Formula  Symmetry  System  Method  Remark  Result  experiment
ordered In0.5Al0.5P0.5Sb0.5  R3m, rhombohedral  -  DFT (PBEsol)  -  energy of formation -0.12 eV per atom  -
Ru2ThGe2  I4/mmm, tetragonal  -  SevenNet-0 (machine-learned potential)  -  elastic constant C44 17.08 GPa; Poisson's ratio (Hill average) 0.398; longitudinal speed of sound in a polycrystal 4.228 km/s; transverse speed of sound in a polycrystal 1.738 km/s; elastic Debye temperature 221.2 K  -
wurtzite cadmium telluride  P6_3mc, hexagonal  -  PET-OMat-S (machine-learned potential)  -  lowest optical phonon at the zone centre (negative if imaginary) 28.05 cm⁻¹  -
WMoO6  Pm  +2.4% biaxial strain in the (001) plane  rev-vdW-DF2  -  calculated band gap 1.69 eV  -
MgSnCSe  R3m  -0.8% uniaxial strain along [11-20]  rSCAN  -  volume 21.7 Å³ per atom  -
AlB3N3P  Pmm2, orthorhombic  at 3 GPa  PBE+D3(BJ)  doubtful  hole mass (harmonic mean over directions) 0.456 m_e  -
ordered Hf0.25Zr0.25Ti0.5Si  Pm, monoclinic  +1% biaxial strain in the (001) plane  DFT (PBE)  -  volume 16.5 Å³ per atom  -
tin disulfide  -  sheet, +2% biaxial strain in its plane  PBE+D3  -  ionization potential 6.95 eV  -
molybdenum diboride  P6_3/mmc, hexagonal  at 4 GPa  DFT (PBEsol)  -  lattice constant a 2.985 Å; lattice constant c 13.83 Å; density 7.317 g/cm³; mean distance to the nearest neighbour 1.921 Å; shortest distance from B to its first shell of neighbours 1.724 Å; longest distance from B to its first shell of neighbours 1.837 Å  MoB2 (AlB2 type, P6/mmm) at ambient pressure: density = 7.78 g/cm³ (X-ray density)
ordered GaTe0.25Se0.75  P2/m, monoclinic  +3% biaxial strain in the (001) plane  r²SCAN+D3(BJ)  -  lattice constant a 6.822 Å; lattice constant b 3.959 Å; lattice constant c 16.07 Å; density 4.923 g/cm³; mean distance to the nearest neighbour 2.485 Å; shortest distance from Te to its first shell of neighbours 2.646 Å  -
MoTiS4  P-6m2, hexagonal  +2.25% shear strain between [11-20] and [1-100]  GFN1-xTB (tight binding)  -  energy relative to the unstrained cell 1.232 meV/atom; shear stress 1.004 GPa  -
beta-quartz silica  -  -2% biaxial strain in the (11-20) plane  PET-MAD-S 1.6 (machine-learned potential)  -  volume 13.4 Å³ per atom  unstrained SiO2 (P6222): volume = 13.23 Å³/atom (diffraction)
tungsten diselenide  -  sheet, -0.5% biaxial strain in its plane  GFN1-xTB (tight binding)  without LO-TO splitting  top optical phonon 312 cm⁻¹  -
TiMo2  I4/mmm  -  PET-OMAD-S (machine-learned potential)  -  bulk modulus 191 GPa  -
Zn2NiMnTe4  Pmm2, orthorhombic  +2% biaxial strain in the (001) plane, other dimensions held  DFT (PBEsol)  doubtful  largest spin moment on one atom 3.978 μB  -
SnSi5Ge6  Cm  +1% uniaxial strain along [010], other dimensions held  GFN1-xTB (tight binding)  doubtful: the gap is so narrow that the bands may be inverted  hole mass (harmonic mean over directions) 0.194 m_e  -
Al7Cu3Co2Ru2  P4mm, tetragonal  at 9 GPa  DFT (PBE)  -  density of states within about 0.4 eV of the Fermi level 0.383 states/eV per atom; spin polarisation near the Fermi level 0.28 %  -
wurtzite AlN  P63mc  +3.6% uniaxial strain along [11-20]  WC  -  energy relative to the unstrained cell 12.46 meV/atom; uniaxial stress, positive in tension 10.33 GPa  -
InBN2  R3, rhombohedral  at 5 GPa  r²SCAN+D3(BJ)  -  volume 11.6 Å³ per atom  -
MgS  F-43m  +1.5% uniaxial strain along [111]  SCAN  -  calculated smallest direct gap 4.091 eV  -
Li2TaNbO6  R-3  -2.4% biaxial strain in the (0001) plane  DFT (PBEsol)  -  volume 10.3 Å³ per atom  -
FeAg2GeTe4  I-42m, tetragonal  -  PET-OMat-S (machine-learned potential)  not the ground state; without LO-TO splitting  top optical phonon 204 cm⁻¹  -
SnSi3O8  P2/m  +1.5% uniaxial strain along [001]  rigid-ion Morse (force field)  -  volume 9.2 Å³ per atom  -
cobalt monosilicide  F-43m, cubic  -  DFT (PBE)  -  volume 16.4 Å³ per atom  -
BaSrZr2O6  P4/mmm  -  r2SCAN meta-GGA  -  volume 14.6 Å³ per atom  -
ZrCdCu2Se4  I-42m, tetragonal  -  r2SCAN meta-GGA  without LO-TO splitting  top optical phonon 267 cm⁻¹  -
TaBiSn2O6  R-3, rhombohedral  -  MACE-MPA-0 (machine-learned potential)  -  bulk modulus 73 GPa  -
HfNF  F-43m, cubic  -  PET-MAD-S 1.6 (machine-learned potential)  without LO-TO splitting  top optical phonon 560 cm⁻¹  -
Mo2VWS8  P-6m2  -  PBE+D3(BJ)  -  net moment 0.06 μB per atom  -
ordered CdS0.5Se0.375Te0.125  Pm, monoclinic  +1% uniaxial strain along [001]  DFT (PBE)  -  longest distance from Cd to its first shell of neighbours 2.840 Å; mean transverse strain -0.305 %  -
ordered Sn0.25Si0.25Ge0.5  P3m1, trigonal  -  optB88-vdW  doubtful: it includes the strain energy of another functional's geometry  energy of formation 0.13 eV per atom  -
NbTiBa2O6  P4/mmm, tetragonal  at 10 GPa  DFT (PBEsol)  without LO-TO splitting  top optical phonon 668 cm⁻¹  -